Simulation summary

According to PBE+D4, t-Se (at 1 GPa) has a cell volume per atom of 23.5 Å³/atom. When Se (P3121) at ambient pressure is measured, the volume is 27.26 Å³/atom (diffraction).